Simulation summary

Task: estimate the HSE06+D3(BJ) result for moncheite (platinum ditelluride).
Answer: volume 23.1 Å^3/atom
Experimentally, it has a volume of 24.43 Å³/atom (diffraction).